First-principles data

| Formula | Space group | System | Method | Remark | Result | experimental value |
|---|---|---|---|---|---|---|
| K$_2$MgFeF$_6$ | Cmmm | - | DFT-r2SCAN | - | theoretical E$_{CBM}$ − E$_{VBM}$ over the mesh k-points only (may exceed the true E$_g$, taken as 0 if below 0.1 eV) 0.00 eV | - |
| ScIn2GaO6 | P-6m2 | at 4 GPa | DFT-PBE | - | theoretical minimum direct band gap 1.969 eV | - |
| NiInSn$_2$ | P-6m2 | - | DFT (LDA) | doubtful | density of states N(E) averaged over approximately E$_F$ ± 0.2 eV 0.598 states/eV per atom | - |
| TiO2-II | Pbcn | +1.6% uniaxial strain along [001], other dimensions held | DFT-PBEsol | without LO-TO splitting | maximum zone-center phonon frequency (no LO-TO splitting) 789 cm^-1 | unstrained TiO2 (rutile, P42/mnm): highest zone-centre phonon = 826 cm⁻¹ (Raman) |
| Na4Mg2SeS3 | Fmm2 | +1.5% uniaxial strain along [010] | PET-OMat-S (machine-learned potential) | - | ΔE vs. the undeformed cell 0.674 meV per atom; uniaxial normal stress (compression negative) 0.576 GPa | - |
| SnTa$_2$CGe$_2$ | I-4m2 | - | DFT-PBEsol | doubtful | density of states N(E) averaged over approximately E$_F$ ± 0.2 eV 0.600 states/eV per atom | - |
| MoSeTe | P-6m2 | +1.5% equibiaxial strain in (0001) | DFT (LDA) | - | theoretical minimum direct band gap 0.987 eV | - |
| Hf2SnSiO8 | I-4m2 | +3% biaxial strain in the (100) plane | PBE0@PBE | - | theoretical bandgap 5.5 eV | - |
| BaAl$_2$HfO$_6$ | P4/mmm | - | revTPSS | - | cell volume per atom 10 A^3/atom | - |
| cubic CsF3Mn | - | on the lattice of CsCdF3 | DFT-PBE | - | largest atomic spin magnetic moment 4.466 Bohr magnetons | unstrained CsF3Mn (Pm-3m): ordered moment = 4.77 μB (for Mn, 10 K, neutron powder diffraction) |
| In2TeSe | P4/mmm | at 6 GPa | MACE-MPA-0 (machine-learned potential) | - | cell volume per atom 23 A^3/atom | - |
| Pb$_2$SiC | Pmm2 | - | optB88-vdW | - | density of states N(E) averaged over approximately E$_F$ ± 0.2 eV 0.347 states/eV per atom; Fermi-surface average of v$_F$ 8.360 10⁵ m/s | - |